Calculated properties

Measurements on ZnCo2O4 (Fd-3m) find a band gap of 1.3 eV (film, x-ray photoemission and absorption with optical spectroscopy). HSE06 gives spinel zinc cobaltite a calculated energy gap of 4.03 eV.